First-principles data

| Crystal | Space group | Case | Functional | Result | expt. |
|---|---|---|---|---|---|
| chalcopyrite AgInTe2 | - | - | HSE06 | a 6.534 angstrom; c-axis length 12.82 angstrom; volumetric mass density 5.799 g cm⁻³; ⟨d_NN⟩ 2.811 angstrom; smallest first-neighbour distance of indium 2.812 angstrom; d_max from In to its first coordination shell 2.812 angstrom | a = 6.419, c = 12.58 Å, density 6.12 g/cm³ (chalcopyrite, X-ray) |
| trigonal Ac2O3 | P-3m1 | - | HSE06 | a 4.077 angstrom; c-axis length 6.320 angstrom; volumetric mass density 9.164 g cm⁻³; ⟨d_NN⟩ 2.528 angstrom; smallest first-neighbour distance of oxygen 2.454 angstrom; d_max from O to its first coordination shell 2.822 angstrom | a = 4.07, c = 6.29 Å (hexagonal La2O3 type, X-ray diffraction), density 9.19 g/cm³ (printed as specific gravity) |
| Sc2InAl3N6 | P-3m1 | +0.8% biaxial strain in the (0001) plane | r²SCAN | a 3.076 angstrom; c-axis length 14.91 angstrom; volumetric mass density 5.026 g cm⁻³; ⟨d_NN⟩ 2.133 angstrom; smallest first-neighbour distance of scandium 2.216 angstrom; d_max from Sc to its first coordination shell 2.217 angstrom | - |
| orthorhombic TeSe3O8 | Ama2 | -1% uniaxial strain along [010] | r2SCAN+D3(BJ) | a 5.136 angstrom; lattice parameter b 11.76 angstrom; c-axis length 11.88 angstrom; volumetric mass density 4.557 g cm⁻³; ⟨d_NN⟩ 1.718 angstrom; smallest first-neighbour distance of selenium 1.636 angstrom | - |
| orthorhombic TiTaNi | Fmmm | - | r²SCAN | a 4.869 angstrom; lattice parameter b 8.396 angstrom; c-axis length 8.817 angstrom; volumetric mass density 10.60 g cm⁻³; ⟨d_NN⟩ 2.541 angstrom | - |
| monoclinic Ag2Al2Se3Te | C2 | -2% biaxial strain in the (001) plane | r²SCAN | a 12.39 angstrom; lattice parameter b 5.921 angstrom; c-axis length 6.285 angstrom; volumetric mass density 5.144 g cm⁻³; ⟨d_NN⟩ 2.483 angstrom; smallest first-neighbour distance of aluminum 2.388 angstrom | - |
| hexagonal YSH | P63/mmc | - | HSE06 | a 3.752 angstrom; c-axis length 7.390 angstrom; volumetric mass density 4.496 g cm⁻³; ⟨d_NN⟩ 2.393 angstrom; smallest first-neighbour distance of yttrium 2.166 angstrom; d_max from Y to its first coordination shell 2.166 angstrom | - |
| tetragonal LaCo2B2 | I4/mmm | at 3 GPa | r²SCAN | a 3.562 angstrom; c-axis length 10.18 angstrom; volumetric mass density 7.156 g cm⁻³; ⟨d_NN⟩ 2.183 angstrom; smallest first-neighbour distance of cobalt 1.967 angstrom; d_max from Co to its first coordination shell 1.967 angstrom | LaCo2B2 (I4/mmm) at ambient pressure: a = 3.611, c = 10.205 Å (300 K, synchrotron powder XRD) |